compound & symmetry & case & functional & remark & result & measured \\
\hline
Y2O2Te & I4/mmm & +2% (110) biaxial strain & rSCAN & - & average volume per atom 19.6 Å3/atom & - \\
USn & R-3m & - & r2SCAN meta-GGA & doubtful & lowest Γ-point phonon frequency excluding acoustic modes (imaginary reported as negative) 53.89 cm⁻¹ & - \\
KTaO3 & Cmmm & - & r2SCAN meta-GGA & - & average volume per atom 13.4 Å3/atom & KTaO3 (Pm-3m): volume = 12.69 Å³/atom (298 K, diffraction) \\
NiCu3O6 & Cmmm & - & MS0 & doubtful: it includes the strain energy of another functional's geometry & enthalpy of formation -0.69 eV per atom & - \\